compound	space group	system	theory	result	observed
zinc gallium telluride	P-42m	-	HSE	calculated band gap 1.39 eV	ZnGa2Te4 (defect chalcopyrite, I-4): band gap 1.35 eV (298 K)
orthorhombic lanthanum scandate	-	ε_biax = +1.6% in the (001) plane, all other strains zero	GW (G0W0@HSE06)	calculated smallest direct gap 6.785 eV	unstrained LaScO3 (Pnma): band gap 6.0 eV (onset of optical conductivity)
gallium nitride	-	+3% isotropic strain within the (11-20) plane	r²SCAN	volume 11.9 Å³ per atom	unstrained GaN (P63mc): volume 11.52 Å³/atom (diffraction)
SrZrSi2O7	C2	+2% biaxial strain in the (001) plane, other dimensions held	r²SCAN	mean distance to the nearest neighbour 1.751 Å; shortest distance from Zr to its first shell of neighbours 2.091 Å; longest distance from Zr to its first shell of neighbours 2.181 Å	-
Al3InP2Sb2	R3m	-	PET-OMat-S (machine-learned potential)	volume 26.7 Å³ per atom	-
Pb6S3SeTe2	C2/m	-	GGA-PBEsol	lattice constant a 14.32 Å; lattice constant b 4.324 Å; lattice constant c 12.23 Å; density 8.109 g/cm³; mean distance to the nearest neighbour 2.998 Å; β of the conventional cell 115.2 °	-
N2NbZr	Pmma	-	r²SCAN	resistivity at 300 K 33.7 μΩ cm	-
BaMgO8W2	I-4m2	-	HSE	density 5.554 g/cm³; mean distance to the nearest neighbour 1.889 Å; lattice constant a 7.578 Å; lattice constant c 6.845 Å; mean distance from the Mg site to its 8 nearest neighbours 2.538 Å	-